Computed values

| Crystal | Symmetry | System | observed | Method | Remark | Result |
|---|---|---|---|---|---|---|
| Y6P5As | C2/m | neutral Ar interstitial, 36-atom cell | - | DFT (r2SCAN) | - | density of states N(E) averaged over approximately E<sub>F</sub> ± 0.4 eV 0.078 states/eV per atom |
| Ti<sub>2</sub>GeO<sub>6</sub> | C2/c | - | - | DFT (LDA) | doubtful | hole conductivity effective mass (directional harmonic mean) 4.546 m_0 |
| AlOsMoLi | F-43m | (110) face, 8.5-Å-thick slab | - | HSEsol | - | calculated energy band gap 0.00 eV |
| FeNaCs<sub>2</sub>Br<sub>6</sub> | I4/mmm | neutral Br vacancy (V<sub>Br</sub>), supercell size: 30 atoms | - | hybrid DFT (HSE06) | not the ground state; doubtful | calculated max. energy gap near E<sub>F</sub> 0.747 eV |
| W<sub>3</sub>V | Fm-3m | - | - | DFT (r2SCAN) | - | lattice parameter a 6.252 angstrom |
| CsHgBrI2 | P21/m | (110) surface, 10.2 Å film | - | DFT (r2SCAN) | - | IP 6.57 eV |
| CdCoC2O6 | R-3 | - | - | DFT (PBEsol) | - | calculated energy of the lowest unoccupied state relative to the highest occupied state 0.199 eV |
| CdS | R3m | (11-20) face, 10.3-Å-thick slab | CdS (P63mc): electron affinity 4.8 eV (single crystal, photoemission) | DFT (r2SCAN) | - | electron affinity (EA) 4.18 eV |